Formula, Symmetry, System, experimental value, Theory, Remark, Result
rhombohedral CdZn3Sn2O8, R-3m, "Zn(Sn)[0] center, supercell of 28 atoms", -, HSEsol, doubtful, computed largest gap near E_F 0.875 eV
tetragonal beryllium monoxide, P42/mnm, "Ru(Be) center, on 1 of 16 sublattice sites", "undoped BeO (wurtzite, P63mc): band gap 10.6 eV", hybrid DFT (HSE06), -, computed largest gap near E_F 2.503 eV; computed E_gap (HOMO-LUMO) 2.503 eV; net spin magnetisation per cell 2 μB
rhombohedral Sc3IrO6, R-3, -, -, DD-RSH-CAM, -, computed largest gap near E_F 5.236 eV; computed E_gap (HOMO-LUMO) 5.236 eV
hexagonal lanthanum sulfofluoride, P63/mmc, "S(i)[0] center, supercell of 24 atoms", "undoped LaSF (P4/nmm): band gap 2.71 eV (powder, diffuse reflectance)", hybrid DFT (HSE06), -, computed largest gap near E_F 2.640 eV; computed E_gap (HOMO-LUMO) 2.640 eV